Computed values

According to MACE-MPA-0 (machine-learned potential), Co6Ti2B (Fm-3m, cubic) (remark: without LO-TO splitting) has a maximum zone-center phonon frequency (no LO-TO splitting) of 647 cm-1. At the PET-OMAD-S (machine-learned potential) level, PbPtNb (P-62m, hexagonal) (remark: without LO-TO splitting) shows a maximum zone-center phonon frequency (no LO-TO splitting) of 164 cm-1. At the PET-OMat-S+D3(BJ) (machine-learned potential) level, BaFeSeO6 (P312) (remark: without LO-TO splitting) shows a maximum zone-center phonon frequency (no LO-TO splitting) of 667 cm-1. At the r2SCAN meta-GGA level, PuSe (Pm-3m, cubic) (remark: doubtful; without LO-TO splitting) shows a maximum zone-center phonon frequency (no LO-TO splitting) of 115 cm-1. According to r2SCAN meta-GGA, MnScGe (P4/nmm, tetragonal) (remark: doubtful; without LO-TO splitting) has a maximum zone-center phonon frequency (no LO-TO splitting) of 250 cm-1. According to DFT (PBEsol), CaCu2AsSb (P3m1) (remark: without LO-TO splitting) has a maximum zone-center phonon frequency (no LO-TO splitting) of 259 cm-1. According to PET-OMat-S (machine-learned potential), WTi3HfC5 (R3m, rhombohedral) (remark: without LO-TO splitting) has a maximum zone-center phonon frequency (no LO-TO splitting) of 703 cm-1. According to DFT (PBEsol), AlCo3Pt (Imm2, orthorhombic) (remark: without LO-TO splitting) has a maximum zone-center phonon frequency (no LO-TO splitting) of 318 cm-1. At the HSE06 hybrid DFT level, InLi6Ba2 (P-3m1, trigonal) (remark: without LO-TO splitting) shows a maximum zone-center phonon frequency (no LO-TO splitting) of 297 cm-1. According to SevenNet-l3i5 (machine-learned potential), MnTiSb (P4/nmm, tetragonal) (remark: without LO-TO splitting) has a maximum zone-center phonon frequency (no LO-TO splitting) of 234 cm-1. At the DFT (PBEsol) level, Sn2LaPt (Cmcm) (remark: without LO-TO splitting) shows a maximum zone-center phonon frequency (no LO-TO splitting) of 173 cm-1. According to PET-OMat-S (machine-learned potential), SnMnSc (Pnma, orthorhombic) (remark: without LO-TO splitting) has a maximum zone-center phonon frequency (no LO-TO splitting) of 223 cm-1. According to DFT (PBEsol), AlScAgLiS4 (I-4, tetragonal) (remark: without LO-TO splitting) has a maximum zone-center phonon frequency (no LO-TO splitting) of 427 cm-1. At the PET-MAD-S 1.6 (machine-learned potential) level, Ag2MgF8 (I422, tetragonal) (remark: without LO-TO splitting) shows a maximum zone-center phonon frequency (no LO-TO splitting) of 561 cm-1. According to DFT-LDA, TaAlPb2O6 (P4/mmm, tetragonal) (remark: without LO-TO splitting) has a maximum zone-center phonon frequency (no LO-TO splitting) of 764 cm-1. At the DFT (PBEsol) level, Cu4Au (I4/mmm, tetragonal) (remark: without LO-TO splitting) shows a maximum zone-center phonon frequency (no LO-TO splitting) of 245 cm-1. At the PET-MAD-S 1.6 (machine-learned potential) level, Sc3O4At (P4/mmm, tetragonal) (remark: without LO-TO splitting) shows a maximum zone-center phonon frequency (no LO-TO splitting) of 592 cm-1. At the DFT-LDA level, CO2 (Pbcn, orthorhombic) (under 2 GPa pressure) (remark: without LO-TO splitting) shows a maximum zone-center phonon frequency (no LO-TO splitting) of 2406 cm-1. As measured, CO2 (alpha-CO2 (cubic), Pa-3) has a highest zone-centre phonon of 2344 cm⁻¹ (film, 65 K, infrared transmission spectroscopy). According to DFT (PBEsol), In5Y3 (Cmmm, orthorhombic) (remark: without LO-TO splitting) has a maximum zone-center phonon frequency (no LO-TO splitting) of 181 cm-1. At the PET-OMat-S (machine-learned potential) level, GaCoRuZr (F-43m, cubic) (remark: without LO-TO splitting) shows a maximum zone-center phonon frequency (no LO-TO splitting) of 216 cm-1. According to PET-OMat-S (machine-learned potential), Sn4Ag2Au (C2/m, monoclinic) (remark: without LO-TO splitting) has a maximum zone-center phonon frequency (no LO-TO splitting) of 138 cm-1. According to MACE-MPA-0 (machine-learned potential), CrPt9Ag2 (P4/mmm) (remark: without LO-TO splitting) has a maximum zone-center phonon frequency (no LO-TO splitting) of 202 cm-1. At the DFT (PBEsol) level, δ-TiH2 (+1% uniaxial deformation along [110]) (remark: doubtful: the cells may differ in a second way, such as a distortion that only some of them made, so their differences needn't come from the stated change; without LO-TO splitting) shows a maximum zone-center phonon frequency (no LO-TO splitting) of 1363 cm-1. According to HISS+SOC, Tl2SrSe2O8 (R-3m, rhombohedral) (remark: without LO-TO splitting) has a maximum zone-center phonon frequency (no LO-TO splitting) of 947 cm-1.